Within DFT-PBEsol, D022-TiGa3 (space group I4/mmm, #139) ((001) in-plane biaxial strain of -0.5%) is found to have a strain normal to the (001) plane of 0.248 %.
half-Heusler titanium nickel stannide (space group F-43m, #216) (at 5 gigapascals) was studied in DFT-PBE, where its volume equals 17 Å³/atom. In the lab, TiNiSn (F-43m) at ambient pressure shows a volume of 17.44 Å³/atom (diffraction).